Al3Ni5 in No. 65, +3% (010) biaxial strain, out-of-plane dimension fixed by OFR2 -> density of states within about 0.2 eV of the Fermi energy 0.496 states/eV per atom, total energy per atom referenced to zero strain 23.17 meV atom⁻¹, direction-averaged in-plane stress σ_ip (positive for tension) 10.61 GPa
CdI3 in No. 5 by r²SCAN -> ΔE_f -0.71 eV per atom
WCu3 in Pm-3m by N12 (remark: doubtful; without LO-TO splitting) -> highest optical phonon frequency at Γ 180 cm-1
ScMgS2 in No. 166 by r²SCAN -> product of resistivity and electron mean free path in the ab plane 12.38 10⁻¹⁶ Ω m², ρ_0 × λ (∥ c) 35.75 10⁻¹⁶ Ω m²
Nb3In in P4/mmm by HSE12s -> calculated band-gap energy 0.00 eV [lab value: Nb3In (Pm-3n): band gap 0 eV (a metal, no gap)]
I in No. 13 by rVV10 (remark: without LO-TO splitting) -> highest optical phonon frequency at Γ 140 cm-1 [lab value: I (Cmce): highest zone-centre phonon 189.7 cm⁻¹ (Raman spectroscopy)]
MnTl2Cl5Br in No. 107 by r²SCAN -> softest optical mode frequency at q = 0 (negative if unstable) 25.08 cm-1
Ru3Mo5 in No. 65 by GGA-PBEsol -> cell volume per atom 14.7 Å³/atom